When Sc<sub>6</sub>Sn<sub>2</sub>C (Fm-3m, no. 225) is calculated with HSE12, the atomic volume is 20.5 Å^3/atom.

We ran GGA-PBEsol on NaAlMo<sub>2</sub>O<sub>8</sub> (P-3m1, no. 164) and found that its atomic volume is 14.0 Å^3/atom. Measurements on NaAlMo2O8 (C2/c) find a volume of 14.07 Å³/atom (diffraction).

We ran r2SCAN+SOC on In<sub>2</sub>LuAlSe<sub>5</sub>S (P1, no. 1) and found that its atomic volume is 24.1 Å^3/atom.

We ran r²SCAN on CaLiSb (I4/mmm) and found that its atomic volume is 26.4 Å^3/atom.

We ran HSE06 on La<sub>2</sub>PtGe (Amm2, no. 38) and found that its atomic volume is 26.5 Å^3/atom.

We ran r²SCAN on ordered Sn<sub>0.4</sub>Ge<sub>0.6</sub>Se<sub>0.4</sub>Te<sub>0.4</sub>S<sub>0.2</sub> (Cm, no. 8) and found that its atomic volume is 27.2 Å^3/atom.

We ran PET-OMat-S (machine-learned potential) on InGaN2 (P-4m2) (at 20 GPa) and found that its atomic volume is 12.4 Å^3/atom.

When ordered Mg<sub>0.4</sub>Hg<sub>0.2</sub>Zn<sub>0.4</sub>Te (R3m, no. 160) is calculated with LDA, the atomic volume is 30.5 Å^3/atom.

We ran PET-OMAD-S (machine-learned potential) on ordered Sn<sub>0.4</sub>Si<sub>0.1</sub>Ge<sub>0.5</sub> (R3m, no. 160) (under an applied pressure of 1 GPa) and found that its atomic volume is 26.4 Å^3/atom.

We ran r2SCAN-L on Ti2PdAl3 (R-3m) and found that its atomic volume is 15.8 Å^3/atom.

When La<sub>2</sub>AgAu<sub>3</sub>Si<sub>4</sub> (C222, no. 21) is calculated with GGA-PBEsol, the atomic volume is 19.0 Å^3/atom.

We ran r²SCAN on Sc<sub>4</sub>S<sub>3</sub>O<sub>5</sub> (Cm, no. 8) and found that its atomic volume is 16.2 Å^3/atom.

When TaW<sub>3</sub>Mo<sub>4</sub> (Pmmm, no. 47) is calculated with HSE12s, the atomic volume is 15.8 Å^3/atom.

When BeCd3Se2Te2 (Pmm2) is calculated with r²SCAN, the atomic volume is 28.6 Å^3/atom.

We ran MACE-MPA-0 (machine-learned potential) on K<sub>2</sub>TlAsCl<sub>6</sub> (R3, no. 146) (ε<sub>biax</sub> = +1.6% in the (11-20) plane) and found that its atomic volume is 33.8 Å^3/atom.

We ran GGA-PBEsol on HfSe (P-6m2, no. 187) and found that its atomic volume is 18.8 Å^3/atom.